DFT results

monoclinic Ga3AlTe3Se in Cm, #8 (biaxial ε∥ = +1%, (001) plane) was studied in HSE06+D3, where its maximum first-shell Ga–neighbour separation r_max equals 2.657 Å and its strain component in the direction normal to (001) equals -0.687 %.

monoclinic Tl3AgNa2S6 in C2/m, #12 (biaxial ε∥ = +1.5%, (001) plane) was studied in vdW-DF-C09, where its computed bandgap energy equals 0.17 eV.

cubic BiSrPbSbO6 in F-43m, #216 (keeping the BaSrBiSbO6 lattice) was studied in DFT-HSE06, where its computed Eg (direct) equals 2.558 eV.

trigonal InScN2 in P3m1, #156 (under uniaxial strain of -1.2% in the [0001] direction) was studied in DFT-r2SCAN, where its lattice parameter a equals 3.608 Å, its cell parameter along the c axis equals 15.75 Å, its theoretical density equals 5.269 g/cm³, its mean nearest-neighbor separation equals 2.122 Å, its minimum distance from N to its nearest neighbors equals 2.077 Å and its maximum first-shell N–neighbour separation r_max equals 2.228 Å.

trigonal ZnPtPdTe6 in P312, #149 was studied in DFT-HSE06, where its computed bandgap energy equals 0.00 eV.

rhombohedral BiSnInAu3 in R3, #146 was studied in DFT-HSE06, where its N(E) within ~0.2 eV of EF equals 0.267 states/eV per atom.

monoclinic C26H8F4N4S2 in P2_1/c, #14 was studied in HSE06+D3, where its minimum distance from N to its nearest neighbors equals 1.156 Å and its maximum first-shell N–neighbour separation r_max equals 1.156 Å.

A15 PtV3 (under uniaxial strain of -3% in the [111] direction) was studied in MEAM (force field), where its volume per atom equals 13.9 Å3/atom. As measured, unstrained PtV3 (Pm-3n) has a volume of 13.95 Å³/atom (diffraction).